DFT results

lithium disilicate (space group No. 60) / HSE / volume per atom: 11.1 Å3/atom [lab value: volume = 11.06 Å³/atom (diffraction)]
FeCo3Al2 (space group No. 123) / r2SCAN+rVV10 / volume per atom: 11.3 Å3/atom
β-NaFeO2-type magnesium silicon nitride / r2SCAN+rVV10 / volume per atom: 10.5 Å3/atom
CaGa2Te4 (space group No. 66) / r²SCAN / volume per atom: 31.9 Å3/atom